First-principles data

formula & space group & functional & calculated direct band gap [eV] & expt. \\
\hline
NbSrNO$_2$ & P4mm, no. 99 & PBEsol & 1.265 & NbSrNO2 (alloy, I4/mcm): band gap = 1.9 eV (optical absorption edge) \\